First-principles data

orthorhombic HfAlCuS$_{4}$ (Imma), at 600 K / r2SCAN / frequency below which phonons contribute 50% of κ$_{L}$ in 100 nm grains: 45 1/cm / frequency below which phonons contribute 90% of κ$_{L}$ in 100 nm grains: 154 1/cm
Mg2MnWO6 (R3) / r²SCAN+U / Mg-projected mean phonon frequency: 321 1/cm / Mn-projected mean phonon frequency: 198 1/cm / W-projected mean phonon frequency: 190 1/cm / O-projected mean phonon frequency: 455 1/cm
orthorhombic rubidium cobalt fluoride (Cmcm) / r²SCAN+U and HSE06 / electronic part of the relative permittivity (ε$_{el}$): 2.30 / ε$_{ionic}$: 4.12 / n: 1.52 / n$_{max}$ − n$_{min}$: 0.009 / sub-bandgap reflectance: 0.042 / α$_{e}$: 5.26 Å³ per formula unit [experiment: RbCoF3 (Pm-3m): electronic permittivity 2.18 (infrared reflectivity fit), refractive index 1.504 (powder, at 589 nm, grain immersion)]
BiMg2HfO6 (R3) / HSE06 / electronic part of the relative permittivity (ε$_{el}$): 4.89 / n: 2.21 / n$_{max}$ − n$_{min}$: 0.079 / sub-bandgap reflectance: 0.142 / α$_{e}$: 16.1 Å³ per formula unit
MgCdSe2 (P3m1) / r2SCAN / bandgap temperature coefficient dE_g/dT at 300 K: -0.59 meV/K / band gap ZPR: -96 meV / vibrational correction to the energy gap at 300 K including zero-point motion: -228 meV / change in band gap from 0 to 300 K: -132 meV / mean ε$_{∞}$: 5.20
tetragonal Ca$_{2}$BrClF$_{2}$ (P4mm), at 300 K / r²SCAN+rVV10 / κ-weighted median phonon group velocity for transport along the most conductive direction: 2.0 km/s / median heat-carrier lifetime in the most thermally conductive direction: 3.3 ps
cubic WTi$_{3}$ (Fm$\bar{3}$m) / r2SCAN / highest phonon frequency ω$_{max}$: 249 1/cm / average phonon frequency: 153 1/cm / Debye temperature from the mean lattice vibrational frequency: 293 K / widest phononic band gap: 0 1/cm / zero-point energy: 28.4 meV/atom / constant-volume specific heat (Cv, 298 K): 0.289 J/g·K
VW3Se8 (P-6m2), at 600 K / r²SCAN+rVV10 / lattice thermal conductivity: 16 W/(m·K) / isotopically pure κ$_{ph}$: 17 W/(m·K) / κ$_{ph}$ with boundary scattering for 100 nm grains: 9.5 W/(m·K) / lattice thermal diffusivity: 8.2 mm²/s / constant-volume volumetric heat capacity ρc_v: 1.96 MJ/(m³ K) / heat-capacity-weighted anharmonic linewidth-to-frequency ratio in percent: 0.82
cubic CoTaGe (F$\bar{4}$3m) / r2SCAN (remark: without LO-TO splitting) / top zone-centre optical mode: 284 1/cm
SrAg2SiS4 (I222) / r2SCAN (remark: without LO-TO splitting) / top zone-centre optical mode: 512 1/cm
cubic Sm$_{3}$RbF$_{10}$ (Fm$\bar{3}$m) / r2SCAN / ω$_{LO}$,max: 529 1/cm
monoclinic rubidium tetrabromoaurate (P2$_{1}$/c) / r²SCAN+rVV10 / highest phonon frequency ω$_{max}$: 253 1/cm / zone-center wavenumber ν$_{LO}$ of the highest longitudinal mode: 251 1/cm / average phonon frequency: 102 1/cm / Debye temperature from the mean lattice vibrational frequency: 197 K / widest phononic band gap: 57 1/cm / zero-point energy: 19.1 meV/atom